Calculated properties

Task: estimate the PBEsol+D3(BJ) result for AlB4N5 (space group Imm2, #44) (-1% equibiaxial strain in (001)).
Answer: calculated E_g^dir 3.267 eV

Q: What does PBEsol give for In3Al2P2As3 (space group R3m, #160)?
A: The calculated E_g^dir is 0.583 eV.

As measured, unstrained AlN (2H, P63mc) has a band gap of 6.2 eV (300 K).
Q: What does TPSSh give for AlN (aluminum nitride) (-1.2% equibiaxial strain in (10-10))?
A: The calculated E_g^dir is 5.164 eV.

Q: What does HSE06 give for AuGaO2 (space group R-3m) (at 15 GPa)?
A: The calculated E_g^dir is 2.544 eV.

Q: What does HSE12s give for MgBeSe2 (space group Cm)?
A: The calculated E_g^dir is 3.986 eV.

Task: estimate the DD-r2SCANH result for LuBiO4 (lutetium bismuth oxide) (space group C2/c, #15).
Answer: calculated E_g^dir 2.422 eV

Q: What does LDA give for HP1-SiS2 (space group P21/c) (at 2 GPa)?
A: The calculated E_g^dir is 2.155 eV.

Q: What does LDA give for Zn3Cd2HgTe6 (space group P3m1) (remark: doubtful: the gap is so narrow that the bands may be crossed or inverted)?
A: The calculated E_g^dir is 0.143 eV.

Task: estimate the RS-DDH result for Sr2AuO2Br (space group R-3m, #166) (in the unit cell of Ba2AuO2Br).
Answer: calculated E_g^dir 4.786 eV

Task: estimate the LDA result for LiBeP (lithium beryllium phosphide) (space group P63/mmc, #194).
Answer: calculated E_g^dir 2.382 eV

Task: estimate the SOGGA11-X result for GaAlS3 (gallium aluminum sulfide) (space group Cc, #9).
Answer: calculated E_g^dir 5.287 eV

Q: What does HSE06 give for AlBP2 (space group P-4m2, #115) (uniaxial strain ∥ [110]: -1%)?
A: The calculated E_g^dir is 1.521 eV.

Q: What does PBEsol give for Rb2CaMgSb2 (rubidium calcium magnesium antimonide) (space group P-4m2, #115)?
A: The calculated E_g^dir is 1.274 eV.

Task: estimate the DD-RSH-CAM result for BeCd4Se3Te2 (space group Imm2, #44) (at 1 GPa).
Answer: calculated E_g^dir 1.752 eV

Task: estimate the MS0 result for Zr2PbGeS6Se2 (space group Cm, #8).
Answer: calculated E_g^dir 0.923 eV

In experiments on unstrained ZnS (F-43m), the band gap is 3.7 eV (295 K, optical transmission).
Q: What does PBEsol give for ZnS (zinc sulfide) (space group P3m1, #156) (-1% equibiaxial strain in (11-20))?
A: The calculated E_g^dir is 2.119 eV.

Task: estimate the HSE06 result for SrAgAsO4 (space group Cmcm).
Answer: calculated E_g^dir 4.135 eV

Q: What does B3PW91 give for Tl2ZnF4 (thallium zinc fluoride) (space group I4/mmm, #139) (in the unit cell of K2ZnF4)?
A: The calculated E_g^dir is 5.029 eV.

Task: estimate the r2SCAN+rVV10 result for Al4NAs2Bi (space group I-4, #82) (remark: doubtful: the gap is so narrow that the bands may be crossed or inverted).
Answer: calculated E_g^dir 0.198 eV

Q: What does HISS give for ZrPt2S2Se4 (space group P3m1, #156)?
A: The calculated E_g^dir is 1.156 eV.

Task: estimate the HSE06 result for Rb2Li2ZnCdSe4 (space group C222, #21) (in the unit cell of Rb2Li2MgZnSe4).
Answer: calculated E_g^dir 2.752 eV

Task: estimate the r2SCAN+D3(BJ) result for Sc6ZnGeN8 (space group P-42m, #111).
Answer: calculated E_g^dir 2.294 eV

Q: What does B3PW91 give for SrCaAgBi (space group F-43m) (remark: doubtful)?
A: The calculated E_g^dir is 0.624 eV.

Task: estimate the QSGW result for CdZn2Se3 (cadmium zinc selenide) (space group P3m1, #156) (at 1.5 GPa).
Answer: calculated E_g^dir 2.528 eV

As measured, unstrained MgSe (zinc blende, F-43m) has a band gap of 4.05 eV (300 K).
Task: estimate the PBEsol+D3(BJ) result for wurtzite MgSe (space group P63mc) (+2% biaxial strain in the (0001) plane).
Answer: calculated E_g^dir 2.398 eV

Q: What does PBEsol give for HgZnTe2 (space group Pmc21) (remark: doubtful: the gap is so narrow that the bands may be crossed or inverted)?
A: The calculated E_g^dir is 0.117 eV.

Task: estimate the r2SCAN result for Sn2Ge3S2Te3 (space group Cm, #8) (uniaxial strain ∥ [100]: +0.5%).
Answer: calculated E_g^dir 0.705 eV

Task: estimate the PBEsol result for InGa4P3As2 (space group Imm2).
Answer: calculated E_g^dir 0.875 eV

Q: What does HSE06 give for SrZnSeO5 (space group C2/c, #15)?
A: The calculated E_g^dir is 2.790 eV.

Q: What does HSE06 give for LuAgOS (space group Cmme, #67)?
A: The calculated E_g^dir is 2.231 eV.

Q: What does PBEsol give for Rb2HfCl2I4 (space group C2/m, #12) (+1% strain along the [100] axis, no transverse cell relaxation)?
A: The calculated E_g^dir is 2.316 eV.

Q: What does mBJ give for Mg2Sn2P3As (space group C2, #5) (+2.25% equibiaxial strain in (001))?
A: The calculated E_g^dir is 1.679 eV.